First-principles data

- ScZrBi2 (space group P-6m2): r²SCAN+rVV10 theoretical density 8.58 g/cc, energy relative to the most stable decomposition products 50 meV atom⁻¹, atomisation energy per atom 4.46 eV/atom, DOS(E_F) 0.47 per eV per atom
- CsCu2VS4 (space group Ama2): r²SCAN+rVV10 bulk modulus B 29 GPa
- (0001) CsSbO3 surface (space group R-3): r²SCAN+rVV10 E_vac − E_VBM 3.84 eV
- Ba4SrH4(CN2)3 (space group P4/mbm): an estimate of Ce³⁺'s light (PBEsol ΔSCF and a learned potential's force constants) estimated Ce³⁺ Stokes shift 0.66 eV, estimated bandwidth of each component of the Ce³⁺ emission doublet at 300 K 427 meV
- Na2NbSbO6 (space group P2_1/c): r2SCAN bulk modulus B 140 GPa
- FeNi15Ga2Sb2 (space group R-3m): r2SCAN volume 11.6 Å3/atom
- ErRh4B4 (space group Ccce): r2SCAN bulk modulus B 245 GPa
- PdSe2O5 (space group C2/c): r²SCAN+rVV10 total magnetic moment per atom 0.00 μB/atom
- MoHg7As6P6O (space group P1), (001) surface: r²SCAN+rVV10 E_surf 0.35 J/m^2
- Cs2ZnTiSe4 (space group Fddd): r²SCAN+rVV10 theoretical density 4.36 g/cc, energy relative to the most stable decomposition products -18 meV atom⁻¹, atomisation energy per atom 3.73 eV/atom
- SbSi3N3 (space group P6_3mc): HSE06 total magnetic moment per atom 0.00 μB/atom
- WCo2Ir (space group Cmcm), dilute-limit Cu incorporation: r2SCAN solution energy of Cu relative to its pure element 0.51 eV, heat of solution of copper at its solubility limit 0.51 eV, V(cell with one Cu solute) − V(pristine cell) 1.5 Å3, excess of the dissolution enthalpy at saturation over its element-referenced value 0.00 eV
- (311) Ti2WNi surface (space group Fm-3m), no spin: PBEsol E_surf 2.76 J/m^2
- Zn10Ti19O48 (space group C2): NEVPT2 Ni(II) ³T2 crystal-field band energy 1.21 eV, position of the ³A_2(³F) → ³T_1(³F) band of Ni²⁺ 2.03 eV, Ni(II) ³T1(P) d–d band energy 3.61 eV
- Ba2MgPoO6 (space group Fm-3m): r2SCAN G 75 GPa, Young's modulus 185 GPa
- Pd4S (space group P-421c): r2SCAN volume 14.9 Å3/atom
- BaSi3O7 (space group P2_1): HSE06 calculated smallest valence-to-conduction band separation at the same k-point 6.76 eV, calculated E_g^SOC 6.66 eV, theoretical density 3.30 g/cc, energy relative to the most stable decomposition products 23 meV atom⁻¹
- NaSr5Ca2MnMo7O32 (space group P-4): r²SCAN+rVV10 volume 13.8 Å3/atom
- LaTa3O9 (space group P2_1/m): r2SCAN formation energy per atom -3.31 eV/atom
- BaTi5O11 (space group P2_1/c): r²SCAN (on a learned potential's structures, which DFT didn't relax again where its forces were small, with any size correction from that potential's own relaxations) migration energy E_m of Cu_i along the easiest route 1.07 eV
- Ca2MgTeO6 (space group P21/c): r²SCAN, Reuss's bound at 300 K B_R (300 K, r2SCAN) 133.2 GPa
- (0001) Hf2CI2 surface (space group P-3c1): r²SCAN+rVV10 E_surf 0.15 J/m^2
- (100) Cs4ZnSe3 surface (space group Pnma): r²SCAN+rVV10 E_surf 0.18 J/m^2
- 1T-CrTe2: r²SCAN+rVV10 (remark: the magnetic order is undecided) largest local moment 2.96 μB, spontaneous magnetization 0.38 T, modulus of the electron spin polarization P(E_F) 29 %, energy of the lowest non-ferromagnetic order relative to the ferromagnetic state 2 meV per magnetic atom [lab value: saturation moment per atom = 0.5667 μB]
- AgHgVO4 (space group Pnma): r2SCAN G 15 GPa, Young's modulus 41 GPa
- Hf2Hg2B3 (space group P-3m1): r2SCAN formation energy per atom -0.68 eV/atom
- La5Th3Ge6 (space group Amm2): r2SCAN bulk modulus B 67 GPa
- LaPrSn6 (space group Amm2): r2SCAN formation energy per atom -0.55 eV/atom
- K2Sc6Te9 (space group P6_3/mcm): r²SCAN+rVV10 theoretical density 4.70 g/cc, energy relative to the most stable decomposition products 24 meV atom⁻¹, atomisation energy per atom 4.36 eV/atom, DOS(E_F) 0.40 per eV per atom
- IrSi2 (space group C2/m): r2SCAN volume 14.8 Å3/atom
- TmAgSi (space group P-62m): r2SCAN volume 19.2 Å3/atom
- Ba2CuH4Cl (space group Ama2): r2SCAN volume 19.3 Å3/atom